Computed values

## orthorhombic CaInCl$_3$ [Cmcm], fixed CaInBr$_3$ cell
GW (G₀W₀@r2SCAN) results
calculated direct band gap: 5.655 eV

## 4H-zinc(II) sulfide [P6$_3$mc], sheared by +2.25% between the [1$\bar{1}$00] and [11$\bar{2}$0] axes
vdW-DF3-opt1 results
calculated direct band gap: 1.983 eV
lab value: unstrained ZnS (4H, P63mc): band gap 3.85 eV

## rhombohedral ordered Mg$_{0.5}$Cd$_{0.25}$Zn$_{0.25}$S [R3m]
GW (G₀W₀@HSE06) results
calculated direct band gap: 2.780 eV

## Mg3N2 [R-3c], +0.5% uniaxial strain along [0001]
DD-PBE0 results
calculated direct band gap: 2.382 eV
lab value: unstrained Mg3N2 (anti-bixbyite, Ia-3): band gap 2.8 eV

## tetragonal Na$_2$AuPO$_4$ [I$\bar{4}$2m]
DFT (r2SCAN) results
calculated direct band gap: 1.691 eV

## scheelite-type BaMoO4 [I41/a], -0.75% biaxial strain in the (001) plane
vdW-DF3-opt1 results
calculated direct band gap: 4.037 eV
lab value: unstrained BaMoO4 (scheelite, I41/a): optical gap 4.5 eV (powder, ball-milled 5 h at 500 rpm, crystallite size 24 nm, UV-Vis absorption)

## cubic platinum diphosphide [Pa$\bar{3}$], fixed PtAs$_2$ cell
hybrid DFT (HSE06) results
calculated direct band gap: 1.583 eV

## rhombohedral ordered Ga$_{0.4}$Al$_{0.6}$P$_{0.2}$Sb$_{0.8}$ [R3m]
DFT (LDA) results
remark: doubtful: the gap is so narrow that the bands may be crossed or inverted
calculated direct band gap: 0.021 eV

## monoclinic AlSCl [P2$_1$/m]
r2SCAN+D3(BJ) results
calculated direct band gap: 4.395 eV

## calcia, -0.8% strain applied along the [110] axis
TPSSh results
calculated direct band gap: 5.072 eV
lab value: unstrained CaO (NaCl type, Fm-3m): smallest direct gap 6.88 eV (single crystal, 2 K, direct gap at X point)

## trigonal tellurium [P3$_1$21]
QSGW results
calculated direct band gap: 1.237 eV
lab value: band gap 0.33 eV (hexagonal)

## monoclinic ordered Rb$_{0.5}$K$_{1.5}$ZnAsH [Pm], -3.6% strain applied along the [001] axis
M06-SX results
calculated direct band gap: 2.570 eV

## tetragonal Na$_3$Hg$_2$In$_3$Te$_8$ [P$\bar{4}$], pressure: 1.5 GPa
hybrid DFT (HSE06) results
calculated direct band gap: 1.361 eV

## anatase (titania), +1.5% strain applied along the [110] axis
DFT (r2SCAN) results
calculated direct band gap: 2.815 eV
lab value: unstrained TiO2 (anatase, I41/amd): smallest direct gap 3.5 eV

## tetragonal ordered In$_{0.75}$Ga$_{0.25}$As [P$\bar{4}$m2], (110) biaxial strain, ε$_∥$ = +1.5%, ε$_⊥$ = 0
TASK results
calculated direct band gap: 0.464 eV
lab value: unstrained In0.75Ga0.25As (alloy, F-43m): band gap 0.57 eV (12 K, band-to-band photoluminescence peak)

## orthorhombic AlB$_4$N$_5$ [Imm2]
DFT (LDA) results
calculated direct band gap: 3.236 eV